According to r2SCAN+D4, H$_2$CdO$_2$ (P$\bar{3}$m1, no. 164) has an average volume per atom of 9.8 Å³ per atom. Measurements on H2CdO2 (Cm) find a volume of 9.85 Å³/atom (diffraction).
At the HSE06@PBE level, ZrCl4 (P2/c) shows a calculated minimum direct band gap of 5.195 eV.
At the GGA-PBEsol level, Cu$_3$Ni (C2/m, no. 12) (ε$_{biax}$ = +0.75% in the (001) plane) shows a calculated E$_{gap}$ of 0.00 eV. In experiments on unstrained Cu0.75Ni0.25 (alloy, Fm-3m), the band gap is 0 eV (metallic, no gap).
According to WC, a freestanding sheet of SnSSe (remark: doubtful) has an ionization potential of 6.18 eV.
At the PBE+U level, Cd$_3$EuBa$_2$O$_6$ (P6$_3$22, no. 182) shows an average volume per atom of 20.7 Å³ per atom.
At the DFT-LDA level, Ti$_2$Si$_3$C$_5$ (R3m, no. 160) (cell parameters taken from Sn$_2$Si$_3$C$_5$) shows a calculated E$_{gap}$ of 0.00 eV.
At the DFT-LDA level, AgIn2 (R3m) shows an average volume per atom of 21.5 Å³ per atom. In the lab, AgIn2 (I4/mcm) shows a volume of 22.17 Å³/atom (diffraction).
According to GGA-PBEsol, fcc elemental iron (remark: not the ground state; doubtful) has a longitudinal sound velocity v$_l$ (polycrystalline) of 7.803 km/s, a v$_t$ (polycrystal) of 4.484 km/s and a Debye temperature from elastic constants of 691.7 K. As measured, Fe (Im-3m) has a longitudinal speed of sound of 5950 m/s (polycrystal, electrolytic), a transverse speed of sound of 3220 m/s and a Debye temperature of 453 K (calorimetric, fitted to heat capacity curve).
At the r2SCAN meta-GGA level, Hg$_3$Ta (Pm$\bar{3}$m, no. 221) shows a calculated E$_{gap}$ of 0.00 eV.
According to GGA-PBE, a sheet of GeS (+1.5% biaxial strain in its plane) has an E$_{vac}$ − E$_{CBM}$ of 3.30 eV.
According to PBE+rVV10L, Ti2Ir3Pt3B2 (P4mm) has a density of states N(E) averaged over approximately E$_F$ ± 0.2 eV of 0.504 states/eV per atom.
According to PBE0@PBE, β-trisilicon tetranitride (P63 starting geometry) has a calculated E$_{gap}$ of 6.42 eV. In the lab, Si3N4 (amorphous) shows a band gap of 5.0 eV (approximate value).
According to HSE03, a sheet of CrNbS4 (on the lattice of CrNbSe4) has a maximum atom-resolved spin moment of 3.042 Bohr magnetons.
According to PET-MAD-S 1.6 (machine-learned potential), CdPbZr2S6 (Pmm2) has a lowest zone-center optical phonon frequency (negative if imaginary) of -32.75 cm⁻¹.
According to Tersoff (force field), GeSi$_3$ (R3m, no. 160) (2 GPa) (remark: without LO-TO splitting) has an ω$_{max}$(Γ) of 533 cm⁻¹. Measurements on Si0.75Ge0.25 (diamond-type random alloy, Fd-3m) find a highest zone-centre phonon of 502 cm⁻¹ (film, 300 K, Raman scattering).
At the GGA-PBEsol level, cubic caesium tin bromide (remark: doubtful: the gap is so narrow that the bands may be inverted) shows an electron effective mass of 0.07 m_0.